The (11-20) surface of HgZn4S3Te2 (R3m) (8.1 Å film) was studied in OFR2, where its conduction band minimum below the vacuum level equals 4.0 eV.
The (100) surface of Mg2In5Bi (Pbam, #55) (13.6-Å-thick slab) was studied in HSE06 (remark: doubtful: it includes the strain energy of another functional's geometry), where its surface energy equals 0.4 J m-2.
Al4Ga3B3P8As2 (Cm, #8) was studied in MACE-MPA-0 (machine-learned potential), where its bulk modulus equals 86 GPa.
Within PBEsol, TaNbC2 (P-1) is found to have an electronic DOS in a window of about ±0.4 eV centered on the Fermi energy of 0.338 states/eV per atom.
Within r²SCAN+rVV10, a neutral Y vacancy (V_Y) in Y2Ni4ZnAs3 (P-4m2, #115) (relative to the pure elements, supercell of 30 atoms) is found to have a defect formation energy of 4.5 eV.
Cu2ZnSnS4 (I-42m, #121) was studied in PBEsol, where its bulk modulus equals 80 GPa. Measurements on Cu2ZnSnS4 (ordered kesterite, I-4) find a bulk modulus of 74 GPa (300 K, high-pressure powder XRD).
Within PBEsol, the (110) surface of LiScPdGe (F-43m, #216) (6.6-Å-thick slab) is found to have a work function φ of 3.1 eV.
The (10-10) surface of Y6MoSb2 (P-62m, #189) (14.0-Å-thick slab) was studied in BEEF-vdW (remark: doubtful: it includes the strain energy of another functional's geometry), where its surface energy equals 0.9 J m-2.